Computed values

| crystal | symmetry | case | functional | mean atomic volume [Å3/atom] | expt. |
|---|---|---|---|---|---|
| ScZnInC2 | P-4m2, tetragonal | - | optB88-vdW | 15.7 | - |
| Pb2FeNbO6 | P4/mmm, tetragonal | +1.6% biaxial strain in the (001) plane | MACE-MPA-0 (machine-learned potential) | 13.6 | - |
| RuIr3Si8 | Cmmm, orthorhombic | - | PET-OMat-S (machine-learned potential) | 15.6 | - |
| ZrTi3O8 | C222, orthorhombic | +3% biaxial strain in the (010) plane | LDA+U | 12.4 | - |
| SnSiO4 | Cmmm, orthorhombic | - | CHGNet 0.3.0+D3(BJ) (machine-learned potential) | 10.0 | - |
| CoNi3Si8 | Cmmm, orthorhombic | - | GFN1-xTB (tight binding) | 14.5 | - |
| HfTiGe2Si2 | F222 | +2.4% biaxial strain in the (001) plane | PBEsol | 16.2 | - |
| ZnNi2O4 | I41/a, tetragonal | - | LDA | 9.4 | - |
| CdZnS2 | P-4m2, tetragonal | +1% uniaxial strain along [110] | Stillinger-Weber (force field) | 22.2 | - |
| GeSi5N8 | Pm, monoclinic | -2% biaxial strain in the (010) plane | GFN1-xTB (tight binding) | 11.2 | - |
| thallium lead iodide | Pm-3m, cubic | - | PBE | 51.1 | TlPbI3 (Cmcm): volume = 40.81 Å³/atom (diffraction) |
| Ba2TiSi2O8 | P4bm, tetragonal | - | rigid-ion Morse (force field) | 14.7 | volume = 14.55 Å³/atom (diffraction) |
| B2NP | Amm2 | at 3 GPa | r2SCAN+D4 | 11.6 | - |
| cadmium telluride | - | -1.5% biaxial strain in the (001) plane | PBEsol+D3 | 32.5 | unstrained CdTe (F-43m): volume = 34.01 Å³/atom (diffraction) |
| Sr2CuO2I2 | I4/mmm, tetragonal | - | PBE+D3(BJ) | 22.7 | - |
| gold | - | +1.5% biaxial strain in the (001) plane | SevenNet-0 (machine-learned potential) | 18.2 | unstrained Au (Fm-3m): volume = 16.96 Å³/atom (diffraction) |
| Ta4WC5 | C2/m, monoclinic | - | PET-OMAD-S (machine-learned potential) | 10.8 | - |
| silver aluminate | Pna21, orthorhombic | -2.4% biaxial strain in the (010) plane | PBEsol | 12.3 | unstrained AgAlO2 (Pna21): volume = 12.73 Å³/atom (diffraction) |
| HfVAlC | P-3m1, trigonal | P-3m1 order with 0% unlike pairs | PBE | 14.5 | - |
| SiGe | I-4m2, tetragonal | - | LDA | 16.4 | - |
| half-Heusler TiPtSn | - | - | LDA | 19.1 | volume = 19.48 Å³/atom (diffraction) |
| Sr2MnFeO6 | P4/mmm, tetragonal | -1.6% biaxial strain in the (100) plane | PW91 | 11.2 | - |
| divanadium hydride | C222, orthorhombic | - | PET-MAD-S 1.6 (machine-learned potential) | 9.7 | - |
| Zn3PAs | Cmme, orthorhombic | - | PET-MAD-S 1.6 (machine-learned potential) | 19.0 | - |
| ruthenium tetroxide | C2/c, monoclinic | +0.8% uniaxial strain along [001] | r2SCAN+D3(BJ) | 14.6 | - |
| rock-salt barium sulfide | Fm-3m, cubic | +2% uniaxial strain along [001] | PBE | 34.1 | unstrained BaS (Fm-3m): volume = 32.58 Å³/atom (diffraction) |
| Zn3PbSSe2Te | Pm, monoclinic | - | PET-OMAD-S (machine-learned potential) | 26.1 | - |
| 2H-tungsten ditelluride | - | - | LDA | 24.1 | - |
| Cd5HgS5Se | P3m1, trigonal | at 0.5 GPa | SevenNet-0+D3(BJ) (machine-learned potential) | 25.8 | - |
| defect chalcopyrite zinc indium telluride | - | - | PBEsol | 32.7 | - |
| silver orthovanadate | P-1, triclinic | +1% biaxial strain in the (001) plane | PET-OMAD-S (machine-learned potential) | 14.1 | unstrained Ag3VO4 (C2/c): volume = 14.58 Å³/atom (100 K, diffraction) |
| NiAs-type SnCu | P63/mmc | at 9 GPa | PBE | 17.6 | SnCu (P63/mmc) at ambient pressure: volume = 19.33 Å³/atom (diffraction) |